Computed values

HfV3O8 (P2/m) was studied in LAK, where its density of states within about 0.4 eV of the Fermi level equals 0.389 states/eV per atom, its spin polarisation near the Fermi level equals 99.97 % and its largest spin moment on one atom equals 1.299 μB. AuCu3Sn4 (C2/m) was studied in PBEsol, where its formation energy equals -0.11 eV per atom. InN (F$\bar{4}$3m) was studied in PBE+D3(BJ), where its bulk modulus equals 128 GPa. Measurements on InN (wurtzite, P63mc) find a bulk modulus of 139 GPa (X-ray). Mn2Co2N (Cmmm) was studied in PBEsol (remark: doubtful: it includes the strain energy of another functional's geometry), where its formation energy equals -0.15 eV per atom. Within Tersoff (force field), ordered Ge$_{0.375}$Si$_{0.625}$ (Cmm2) (at 2 GPa) (remark: without LO-TO splitting) is found to have a highest zone-center phonon frequency of 531 cm⁻¹. Within LDA, Ti$_{2}$KCP (P4mm) is found to have a density of states within about 0.2 eV of the Fermi level of 0.317 states/eV per atom. A7 Sb was studied in PBEsol, where its volume equals 29.9 Å³ per atom. As measured, it has a volume of 29.99 Å³/atom (78 K, diffraction). double perovskite Ba2ScNbO6 (Fm-3m) (+0.8% biaxial strain in the (001) plane) was studied in PET-OMat-S+D3(BJ) (machine-learned potential), where its energy relative to the unstrained cell equals 1.715 meV/atom and its mean in-plane stress, positive in tension equals 2.373 GPa. Within r2SCAN, AlScYN$_{3}$ (Imm2) is found to have a longest distance from Y to its first shell of neighbours of 2.380 Å. Within LDA, Ge$_{2}$Al$_{2}$Te$_{5}$ (P$\bar{3}$m1) (remark: doubtful) is found to have a density of states within about 0.2 eV of the Fermi level of 0.135 states/eV per atom. Within GFN1-xTB (tight binding), a nanosheet of ZrS$_{2}$ (+1.5% uniaxial strain along the shortest lattice vector) is found to have an energy relative to the unstrained cell of 1.326 meV/atom and a uniaxial stress, positive in tension of 0.680 N/m. InAlAg$_{2}$Te$_{4}$ (I$\bar{4}$) was studied in r2SCAN, where its calculated band gap equals 1.06 eV. Within MACE-MPA-0 (machine-learned potential), NiAs-type MoN (P6$_{3}$/mmc) (-1.5% [1$\bar{1}$00] uniaxial strain) is found to have an energy relative to the unstrained cell of 3.802 meV/atom and a uniaxial stress, positive in tension of -8.232 GPa. Within LDA, Sc4O3S3 (P2/m) (at 12 GPa) is found to have a calculated band gap of 0.00 eV. Within PBE, CdMnTi2O6 (R3) (-0.75% biaxial strain in the (0001) plane) is found to have a net magnetic moment of 0.50 μB per atom. Within r2SCAN, CuNi (P4/nmm) (remark: doubtful: it includes the strain energy of another functional's geometry) is found to have a formation energy of 0.03 eV per atom. double perovskite MoMnBa$_{2}$O$_{6}$ was studied in r2SCAN, where its calculated band gap equals 0.26 eV. GaAl2N3 (Cm) (+2.4% biaxial strain in the (001) plane) was studied in PBE, where its lattice constant a equals 11.86 Å, its lattice constant b equals 3.235 Å, its lattice constant c equals 7.368 Å, its density equals 4.039 g/cm³, its mean distance to the nearest neighbour equals 1.927 Å and its shortest distance from Ga to its first shell of neighbours equals 1.972 Å. Within PBE, W$_{2}$GeSiO$_{8}$ (Pmmm) (applied [001]–[100] shear of +6.75%) is found to have a density of states within about 0.4 eV of the Fermi level of 0.333 states/eV per atom, an energy relative to the unstrained cell of 19.87 meV/atom and a shear stress of 9.056 GPa. spinel Si$_{3}$N$_{4}$ (under biaxial strain of +1.5% in the (001) plane) was studied in PBEsol, where its energy relative to the unstrained cell equals 6.601 meV/atom and its mean in-plane stress, positive in tension equals 8.277 GPa. Within LDA, ScAuTe$_{2}$ (P4/mmm) (remark: doubtful: it includes the strain energy of another functional's geometry) is found to have a formation energy of -0.48 eV per atom. Mo4SSeTe6 (Pm) (+1.5% uniaxial strain along [010]) was studied in rev-vdW-DF2, where its volume equals 24.1 Å³ per atom. Within WC, spinel In$_{2}$ZnO$_{4}$ is found to have a calculated band gap of 1.21 eV. cubic perovskite Rh$_{3}$YB (under biaxial strain of +4.5% in the (110) plane) was studied in r2SCAN, where its density of states within about 0.2 eV of the Fermi level equals 0.707 states/eV per atom, its energy relative to the unstrained cell equals 55.65 meV/atom and its mean in-plane stress, positive in tension equals 12.84 GPa. Within PBEsol, ordered Al$_{0.75}$Ga$_{0.25}$P (Cm) (+3.6% [010] uniaxial strain) is found to have an energy relative to the unstrained cell of 9.777 meV/atom and a uniaxial stress, positive in tension of 4.247 GPa. Within PBEsol, ordered Si$_{0.5}$Sn$_{0.5}$ (P3m1) is found to have a volume of 26.9 Å³ per atom. Within PBEsol, Hf$_{2}$WNbGe$_{8}$ (Pmmm) is found to have a density of states within about 0.4 eV of the Fermi level of 0.405 states/eV per atom. Within PBEsol, Mg$_{2}$SO (P4/mmm) (under biaxial strain of +1% in the (001) plane) is found to have an energy relative to the unstrained cell of 1.687 meV/atom and a mean in-plane stress, positive in tension of 2.044 GPa. Ge$_{2}$N$_{2}$O (Cmc2$_{1}$) (+2% biaxial strain parallel to (100), zero out-of-plane strain) was studied in PBE (remark: doubtful), where its hole mass (harmonic mean over directions) equals 3.374 m_e and its energy relative to the unstrained cell equals 7.184 meV/atom. ordered Ge$_{0.5}$Si$_{2.5}$N$_{4}$ (Pm) (under biaxial strain of +1% in the (001) plane) was studied in MACE-MPA-0+D3(BJ) (machine-learned potential), where its volume equals 10.9 Å³ per atom. Within PBEsol, Hg4Se3S (P-43m) (+1.2% biaxial strain in the (001) plane) is found to have a volume of 28.3 Å³ per atom. Within PET-OMat-S (machine-learned potential), Pt3PdGeSi3 (Pm) (-1.2% uniaxial strain along [010]) is found to have a volume of 15.6 Å³ per atom.